DFT results

* Ce4PaO10 (I4/mmm, no. 139): DFT-r2SCAN saturation magnetization 0.057 T, electron spin polarisation at εF 100 %
* Ca3LaAu2 (Pmc21): DFT-r2SCAN minimum calcium–gold bond distance d_min 3.04 Å, minimum lanthanum–gold bond distance d_min 3.13 Å
* YPt3B (P4mm, no. 99): DFT-r2SCAN bulk modulus K 195 GPa [expt.: bulk modulus = 185 GPa (synchrotron powder XRD in a diamond anvil cell with He)]
* Ba2LaTi2O7 (I4/mmm, no. 139): r2SCAN+U N(EF) 0.090 per eV per atom
* lutetium niobate (LuNbO4) (C2/m, no. 12): DFT-r2SCAN C11 248 GPa, C12 116 GPa, C13 98.2 GPa, C22 242 GPa, C23 82.7 GPa, C33 291 GPa
* La2Ag4Zn3Al (P-4m2, no. 115): DFT-r2SCAN 3d orbital population per Zn atom (occupied states) 10, mean energy of the filled zinc 3d states measured from the Fermi level -7.42 eV, 3p orbital population per Al atom (occupied states) 2.7, mean energy of the filled aluminum 3p states measured from the Fermi level -2.38 eV
* copper metavanadate (CuV2O6) (C2/c, no. 15): DFT-r2SCAN dE_g/dP -4.9 meV/GPa, calculated volumetric deformation potential of the energy gap 0.31 eV, calculated dE_g^dir/d ln V 0.31 eV, logarithmic volume derivative of the magnetic moment 0.02, bulk modulus (K) 63.3 GPa
* Ca3In2Ge4 (C2/m, no. 12): DFT-r2SCAN shear elastic modulus 24.4 GPa, Young's modulus 63.1 GPa, negative ratio of transverse to axial strain 0.29, D_calc 4.85 g/cm^3, bulk modulus (K) 49.8 GPa, universal elastic anisotropy index 1.4
* Fr2RbScBr6 (Fm-3m, no. 225): r2SCAN+rVV10 average electron effective mass 3.10 m_e
* Cs3PuCl7 (Cm, no. 8): r2SCAN+rVV10 mean atomic volume 35.6 Å³ per atom
* NiV2O6 (C2/c): r2SCAN+U C46 -6.0 GPa
* Ba7Au2In2 (Cmmm, no. 65): DFT-r2SCAN net μ_spin (SOC) 0.49 μB per formula unit